compound; space group; case; functional; result; measured
ZrTi₂Cr₂N₅; #160; +2% uniaxial strain along [0001]; PBE; "lattice constant a 3.045 Å; lattice constant c 36.86 Å; density 6.076 g/cm³; mean distance to the nearest neighbour 2.122 Å; shortest distance from Cr to its first shell of neighbours 2.088 Å; longest distance from Cr to its first shell of neighbours 2.114 Å"; -
ScAlIn2O6; R3; -4.5% uniaxial strain along [0001]; PBEsol; "lattice constant a 5.332 Å; lattice constant c 13.36 Å; density 6.023 g/cm³; mean distance to the nearest neighbour 1.974 Å; shortest distance from Sc to its first shell of neighbours 2.040 Å; longest distance from Sc to its first shell of neighbours 2.163 Å"; -
CuZr; Cm; -; PBEsol; "lattice constant a 6.401 Å; lattice constant b 8.159 Å; density 7.607 g/cm³; mean distance to the nearest neighbour 2.618 Å; β of the conventional cell 105.9 °"; CuZr (amorphous): density 7.404 g/cm³
Mn5Si3-type Nb₅Si₃; -; at 8 GPa; PBE; "lattice constant a 7.469 Å; lattice constant c 5.198 Å; density 7.257 g/cm³; mean distance to the nearest neighbour 2.583 Å; shortest distance from Nb to its first shell of neighbours 2.577 Å; longest distance from Nb to its first shell of neighbours 3.213 Å"; "Nb5Si3 (hexagonal, P63/mcm) at ambient pressure: density 7.05 g/cm³ (stabilized by carbon, nitrogen and boron); Nb5Si3 (γ, Mn5Si3 type (D88), P63/mcm) at ambient pressure: a = 7.536, c = 5.248 Å"
HfZrN₂; #187; -2% uniaxial strain along [0001]; r²SCAN; "lattice constant a 3.171 Å; lattice constant c 21.38 Å; density 10.62 g/cm³; mean distance to the nearest neighbour 2.260 Å; shortest distance from N to its first shell of neighbours 2.248 Å; longest distance from N to its first shell of neighbours 2.284 Å"; -
ZrNiAl; #189; -; PBE; "lattice constant a 6.881 Å; lattice constant c 3.529 Å; density 6.090 g/cm³; mean distance to the nearest neighbour 2.587 Å; shortest distance from Al to its first shell of neighbours 2.458 Å; longest distance from Al to its first shell of neighbours 3.028 Å"; a = 6.915 Å (X-ray diffraction)
Si₃P₄; #176; at 2 GPa; PBE; "lattice constant a 9.697 Å; lattice constant c 3.650 Å; density 2.325 g/cm³; mean distance to the nearest neighbour 2.238 Å; shortest distance from Si to its first shell of neighbours 2.237 Å; longest distance from Si to its first shell of neighbours 2.245 Å"; -
Pt₃PdGeSi₃; #6; -; PBEsol; "lattice constant a 5.601 Å; lattice constant b 3.609 Å; lattice constant c 5.987 Å; density 11.64 g/cm³; mean distance to the nearest neighbour 2.437 Å; β of the conventional cell 90.16 °"; -
Na₄LiF₅; #166; -; PBEsol; "lattice constant a 3.185 Å; lattice constant c 39.27 Å; density 2.800 g/cm³; mean distance to the nearest neighbour 2.244 Å"; -
MgMnTe₂; #115; +1.2% uniaxial strain along [001]; PBE; "lattice constant a 4.497 Å; lattice constant c 6.471 Å; density 4.243 g/cm³; mean distance to the nearest neighbour 2.749 Å; shortest distance from Te to its first shell of neighbours 2.727 Å; longest distance from Te to its first shell of neighbours 2.814 Å"; -
CdZnSSe; #156; +1.5% biaxial strain in the (0001) plane; r²SCAN; "lattice constant a 4.120 Å; lattice constant c 13.32 Å; density 4.897 g/cm³; mean distance to the nearest neighbour 2.465 Å; shortest distance from Zn to its first shell of neighbours 2.332 Å; longest distance from Zn to its first shell of neighbours 2.499 Å"; -
NbVN2; P3m1; +1% uniaxial strain along [1-100]; PBE; "lattice constant a 3.126 Å; lattice constant c 5.711 Å; density 5.952 g/cm³; mean distance to the nearest neighbour 1.910 Å; shortest distance from V to its first shell of neighbours 1.843 Å; longest distance from V to its first shell of neighbours 1.945 Å"; -